First-principles data

According to GGA-PBEsol, CaRuO<sub>3</sub> (space group Pnma) has a net magnetization of 0.2 μ_B/atom. At the BEEF-vdW level, a (010)-oriented slab of FeCoSi (about 7 Å thick) shows a net magnetization of 1.0 μ_B/atom. According to PBEsol+SOC, NaHoS<sub>2</sub> (space group R-3m) (remark: not the ground state) has a net magnetization of 1.0 μ_B/atom. At the r²SCAN level, FeCo<sub>4</sub>Al<sub>5</sub>(110) surface (space group P4/mmm) (8.0 Å film) shows a net magnetization of 0.4 μ_B/atom. According to r²SCAN, SrFeO<sub>2</sub>Cl(010) surface (space group C2/m) (7.8 Å film) (remark: not the ground state) has a net magnetization of 1.0 μ_B/atom. According to vdW-DF-cx, Tl<sub>2</sub>MnBr<sub>4</sub>Cl<sub>2</sub> (space group I4/mmm) has a net magnetization of 0.3 μ_B/atom. According to GGA-PBEsol, KSr<sub>2</sub>RuO<sub>5</sub>(100) surface (space group Immm) (7.7 Å film) (remark: not the ground state) has a net magnetization of 0.3 μ_B/atom. According to HSE06, Mg<sub>4</sub>Co(001) surface (space group C2/c) (3.9 Å film) has a net magnetization of 0.3 μ_B/atom. According to r²SCAN, VCr7Fe (space group Fmm2) has a net magnetization of 0.2 μ_B/atom. According to GGA-PBEsol, ThCr2Si2-type LaCo<sub>2</sub>P<sub>2</sub>(101) surface (7.1 Å film) has a net magnetization of 0.0 μ_B/atom. At the AM05 level, AuCrTe<sub>2</sub>(11-20) surface (space group R-3m) (5.9 Å film) shows a net magnetization of 0.8 μ_B/atom. According to r²SCAN, VCo<sub>6</sub>Ge<sub>6</sub>(10-11) surface (space group P6/mmm) (3.7 Å film) has a net magnetization of 0.8 μ_B/atom. At the GGA-PBEsol level, the (101) surface of Cr5Al (space group P4/mmm) (8.2 Å film) (remark: doubtful) shows a net magnetization of 0.4 μ_B/atom. According to r²SCAN, a sheet of ZrV2Te6 (space group C2/m) (2 layers) (remark: doubtful: the cells may differ in a second way, such as a distortion that only some of them made, so their differences needn't come from the stated change) has a net magnetization of 0.3 μ_B/atom. According to r²SCAN, MnNi<sub>2</sub>(101) surface (space group I4<sub>1</sub>/amd) (10.4 Å film) has a net magnetization of 1.7 μ_B/atom. At the r²SCAN level, the (100) surface of ErOs2Si2 (space group I4/mmm) (6.2 Å film) shows a net magnetization of 0.6 μ_B/atom. At the GGA-PBEsol level, FeNi<sub>6</sub>(10-11) surface (space group R-3) (8.2 Å film) shows a net magnetization of 1.0 μ_B/atom. At the GGA-PBEsol level, monoclinic wolframite-type CuWO<sub>4</sub>(001) surface (10.0 Å film) (remark: not the ground state) shows a net magnetization of 0.2 μ_B/atom. At the r²SCAN level, the (110) surface of Cs2NaTiF6 (space group Fm-3m) (6.2 Å film) shows a net magnetization of 0.1 μ_B/atom. According to LDA, Cr<sub>2</sub>Ag<sub>2</sub>SbS<sub>6</sub>(010) surface (space group C2/m) (5.4 Å film) has a net magnetization of 0.5 μ_B/atom. At the rVV10 level, a 2D form of 2H-VSe<sub>2</sub> (2 layers) shows a net magnetization of 0.3 μ_B/atom. According to r²SCAN, MnFe<sub>2</sub>Ni<sub>3</sub> (space group C2/m) has a net magnetization of 1.9 μ_B/atom. At the vdW-DF level, Pt5Ni4 (space group C2/m) shows a net magnetization of 0.5 μ_B/atom. According to GGA-PBEsol, UCu<sub>2</sub>Si<sub>2</sub>(100) surface (space group I4/mmm) (5.8 Å film) has a net magnetization of 0.5 μ_B/atom. According to GGA-PBEsol, MnCoB<sub>2</sub> (space group Pmc2<sub>1</sub>) has a net magnetization of 0.5 μ_B/atom. As measured, Co0.5Mn0.5B (alloy, Pnma) has a saturation moment per atom of 0.4245 μB (VSM). At the HSE06 level, monoclinic La<sub>2</sub>CoMnO<sub>6</sub>(010) surface (10.8 Å film) shows a net magnetization of 0.6 μ_B/atom. According to r²SCAN, TlCrVI<sub>6</sub> (space group P312) has a net magnetization of 0.7 μ_B/atom. At the LDA level, Ti<sub>4</sub>FePd<sub>3</sub>(110) surface (space group P4/mmm) (4.0 Å film) shows a net magnetization of 0.2 μ_B/atom. According to BLYP, the (11-20) surface of RbCrSe2 (space group R3m) (5.7 Å film) has a net magnetization of 0.6 μ_B/atom. According to r²SCAN, MnVSb<sub>2</sub>O<sub>8</sub>(100) surface (space group Cmmm) (9.7 Å film) has a net magnetization of 0.3 μ_B/atom. According to r2SCAN+D3(BJ), TiNbO<sub>4</sub>(100) surface (space group Pmma) (5.8 Å film) has a net magnetization of 0.1 μ_B/atom. According to HISS, UPdSn (space group P63/mmc) has a net magnetization of 1.0 μ_B/atom.